First-principles data

At the HSE level, MoPd (R-3m, No. 166) (remark: doubtful: it includes the strain energy of another functional's geometry) shows a formation energy of 0.16 eV/atom.
According to MACE-MPA-0 (machine-learned potential), TaCu3Al (Cmcm, No. 63) (remark: doubtful: it relaxed to a cell whose proportions differ from the given one's by over 8%) has a formation energy of -0.04 eV/atom.
At the HSE level, lutetium polonide (P63/mmc, No. 194) shows a formation energy of -0.90 eV/atom.
At the PET-MAD-S 1.6 (machine-learned potential) level, Pb5Sn2S7 (Immm, No. 71) shows a formation energy of -0.62 eV/atom.
According to r²SCAN, GeTa4C4Sn (I-4, No. 82) has a formation energy of 0.31 eV/atom.
At the GGA-PBEsol level, CdAu2Ga (P63/mmc, No. 194) shows a formation energy of -0.21 eV/atom.
At the PET-OMat-S (machine-learned potential) level, Pb9Sb8S21 (C2/c, No. 15) shows a formation energy of -0.40 eV/atom.
According to SOGGA11, Sr4AgAu2Bi (R-3m, No. 166) (remark: doubtful: it includes the strain energy of another functional's geometry) has a formation energy of -0.55 eV/atom.
According to optB88-vdW, carbon disulfide (P42/mnm, No. 136) has a formation energy of 0.14 eV/atom.
At the WC level, SnBi2Se2Te2 (I-4m2) (remark: doubtful: it includes the strain energy of another functional's geometry) shows a formation energy of -0.18 eV/atom.
At the GGA-PBEsol level, Sn2GePb5 (Imm2, No. 44) shows a formation energy of 0.26 eV/atom.
At the MACE-MPA-0 (machine-learned potential) level, MnNi6Zn (P-6m2) shows a formation energy of -0.10 eV/atom.
At the HSE level, L10 AuCu (remark: doubtful: it includes the strain energy of another functional's geometry) shows a formation energy of -0.07 eV/atom. In experiments on it, the formation enthalpy is -18 kJ/mol (at 320 K, by liquid tin solution calorimetry).
At the RPA@r2SCAN level, GaSc3N3As (P3m1, No. 156) shows a formation energy of -1.04 eV/atom.
According to r²SCAN, Ir2Ni12CuAg (Cmmm, No. 65) has a formation energy of 0.09 eV/atom.
At the optPBE-vdW level, AuAlTe2 (I-42d, No. 122) shows a formation energy of -0.29 eV/atom.